crystal; space group; system; method; remark; result; experimental value
orthorhombic Al₆Au₅Ag₃; Amm2, no. 38; at 2.5 GPa; DFT-r2SCAN; doubtful; N(E) within ~0.4 eV of EF 0.190 states/eV per atom; -
tetragonal NiFe₄Ti₅; P4/mmm, no. 123; -; PBEsol+DMFT; -; "max. long-lived d moment (PM state) 0.219 Bohr magnetons; largest unscreened (instantaneous) d-shell local moment 1.681 Bohr magnetons; quasiparticle mass enhancement 1.323"; -
monoclinic OsS₂Cl₁₂; C2/m, no. 12; -; vdW-DF-C09; -; highest spin magnetic moment among all atomic sites 1.286 Bohr magnetons; -
Ca3SnF2; Cmcm; at 0.5 GPa; SevenNet-l3i5 (machine-learned potential); -; mean atomic volume 22.7 Å³/atom; -
cubic nickel monoaluminide; P2₁3, no. 198; -; DFT-r2SCAN; -; "N(E) within ~0.2 eV of EF 0.331 states/eV per atom; c11 313.6 GPa; c12 98.41 GPa; c44 83.56 GPa"; -
Zr6RuCd2; P-62m; -; DFT-HSE06; -; theoretical bandgap 0.00 eV; -
Ti5Te4; I4/m; -; MACE-MPA-0 (machine-learned potential); -; mean atomic volume 21.8 Å³/atom; volume 21.65 Å³/atom (diffraction)
tetragonal TiPb₂O₄; I4/mmm, no. 139; -; DFT-HSE06; -; "cell parameter a 3.896 Å; cell length c 12.88 Å; ρ 8.941 g cm⁻³; mean distance to the closest neighbouring atom 2.128 Å; d_min(O–first shell) 1.948 Å; distance from O to its farthest first-shell neighbor 1.979 Å"; -
monoclinic Nb₂MoSi₃Ge₃; C2, no. 5; -; DFT-r2SCAN; -; theoretical bandgap 0.00 eV; -
trigonal Al₂InB₅N₈; P3m1, no. 156; -; DFT (LDA); -; N(E) within ~0.4 eV of EF 0.189 states/eV per atom; -
FeB-type titanium monosilicide; -; +3% shear strain between [010] and [001]; rev-vdW-DF2; -; N(E) within ~0.2 eV of EF 0.312 states/eV per atom; -
tetragonal RhV; P4/mmm, no. 123; -; DFT-HSE06; -; elastic-constant Debye temperature TD 447.3 K; -
tetragonal Ga₁₀Ni₂NbTaTi₂; I4/mmm, no. 139; on the lattice of Ti2TaNbNi2Al10; DFT-PBEsol; -; "mean distance to the closest neighbouring atom 2.508 Å; mean distance between the gallium site and the 12 closest atoms 2.792 Å"; -
tetragonal PdRuTi₄; P4/mmm, no. 123; -; optPBE-vdW; -; N(E) within ~0.2 eV of EF 0.729 states/eV per atom; -
orthorhombic C₆H₃I₃; P2₁2₁2₁, no. 19; at 3 GPa; HSE06+D3; -; theoretical bandgap 3.76 eV; -
cubic Co₇W; Fm-3m, no. 225; +2% biaxial strain in the (001) plane; EAM (force field); -; mean atomic volume 11.9 Å³/atom; -
LiCdBr3; C2/m; -; optB88-vdW; -; mean atomic volume 29.7 Å³/atom; -
orthorhombic hafnium(IV) nitride; Pnma, no. 62; -; DFT-PBEsol; -; mean atomic volume 11.9 Å³/atom; Hf3N4 (I-43d): volume 10.75 Å³/atom (diffraction)
orthorhombic Ir₂MgSi₂; Pmmn, no. 59; -; DFT-HSE06; doubtful: it includes the strain energy of another functional's geometry; ΔHf -0.66 eV/atom; -
tetragonal Ga₈CoLa₂; P4/mmm, no. 123; -; DFT-r2SCAN; -; N(E) within ~0.4 eV of EF 0.379 states/eV per atom; -
orthorhombic In₂CuYb; Cmcm, no. 63; -; DFT-r2SCAN; doubtful; ΔHf -0.41 eV/atom; -
RbMg4Sb3; P4/mmm; +0.5% uniaxial strain along [001]; DFT-PBEsol; -; effective mass of electrons 0.36 m₀; -
monoclinic In₅Ir₂; C2/c, no. 15; -; DFT-HSE06; -; ΔHf -0.30 eV/atom; -
orthorhombic rhodium pernitride; Pnnm, no. 58; +0.8% uniaxial strain along [010]; DFT (LDA); -; N(E) within ~0.2 eV of EF 0.537 states/eV per atom; -
Mg2Zn3S2Se3; Imm2; +2% biaxial strain in the (010) plane; DFT-HSE06; -; "theoretical direct gap Eg,dir 2.737 eV; hole effective mass (harmonic mean over directions) 0.480 m₀; strain energy Es 6.343 meV/atom; half-trace of the in-plane stress tensor (compression negative) 2.184 GPa"; -
monoclinic SnZrSr₂O₆; P2₁/c, no. 14; -; SevenNet-0 (machine-learned potential); -; mean atomic volume 14.1 Å³/atom; -
cubic cadmium(II) oxide; Fm-3m, no. 225; -; DFT-HSE06; -; theoretical direct gap Eg,dir 2.264 eV; smallest direct gap 2.3 eV (approximate)
tetragonal zinc(II) selenide; P4₂/mnm, no. 136; -; DFT-PBEsol; -; mean atomic volume 23.6 Å³/atom; ZnSe (F-43m): volume 22.55 Å³/atom (diffraction)
Co2Ag2Cu; I4mm; -; EAM (force field); -; mean atomic volume 13.9 Å³/atom; -
monoclinic Ga₂Al₃P₂As₃; Cm, no. 8; -; DFT-PBEsol; -; mean atomic volume 21.8 Å³/atom; -
TaWIr6; P-6m2; -; OFR2; doubtful: it includes the strain energy of another functional's geometry; ΔHf -0.53 eV/atom; -
trigonal W₃NbSe₇Te; P3m1, no. 156; -3% uniaxial strain along [1-100]; r2SCAN+D3(BJ); -; theoretical bandgap 0.00 eV; -